Calculated properties

Sn3 Y1 (space group No. 225), under an applied pressure of 2 GPa / GGA-PBEsol (remark: doubtful) / average Fermi velocity 6.129 10⁵ m/s
Al2 Ni1 (space group No. 164) / GGA-PBEsol (remark: doubtful) / average Fermi velocity 5.833 10⁵ m/s
zirconium mononitride (ZrN) (space group No. 194), ε_biax = -1.5% in the (0001) plane / LDA (remark: doubtful) / average Fermi velocity 4.716 10⁵ m/s
Cr1 Pt1 Ti2 (space group No. 225) / r²SCAN / average Fermi velocity 3.002 10⁵ m/s / Hill-averaged shear modulus GH 79.81 GPa / VRH Young's modulus 211.4 GPa / C11 362.7 GPa / C12 120.2 GPa / C44 59.95 GPa
titanium diselenide (TiSe₂) (space group No. 164), in the HfSe₂ lattice / PBE+D3(BJ) / average Fermi velocity 2.609 10⁵ m/s / Hill-averaged shear modulus GH 16.08 GPa / VRH Young's modulus 34.73 GPa / C11 73.71 GPa / C12 7.12 GPa / C13 -0.51 GPa [lab value: unstrained TiSe2 (P-3m1): C12 42 GPa; unstrained TiSe2 (trigonal, P-3m1): C11 120 GPa (single crystal, inelastic neutron scattering)]
simple cubic antimony / AM05 / average Fermi velocity 16.21 10⁵ m/s
AlB2-type holmium diboride, ε_biax = +1% in the (0001) plane / WC / average Fermi velocity 0.499 10⁵ m/s / maximum site-projected spin moment 3.782 μ_B
Mo1 Ni2 W1 (space group No. 25), ε_biax = +0.8% in the (100) plane / LDA (remark: doubtful) / average Fermi velocity 3.297 10⁵ m/s
La1 Tl3 (space group No. 221), in the LaIn₃ lattice / GGA-PBEsol (remark: doubtful) / average Fermi velocity 6.758 10⁵ m/s
Hf1 N2 Zr1 (space group No. 187) / SCAN (remark: doubtful) / average Fermi velocity 4.823 10⁵ m/s
elemental mercury (Hg) (space group No. 191), +1.6% [0001] uniaxial strain, lateral dimensions fixed / r²SCAN / average Fermi velocity 9.834 10⁵ m/s / E_strained − E_unstrained 0.499 meV per atom / uniaxial normal stress (compression negative) 0.466 GPa
indium monoselenide (InSe) (space group No. 194) / r²SCAN (remark: doubtful) / average Fermi velocity 6.365 10⁵ m/s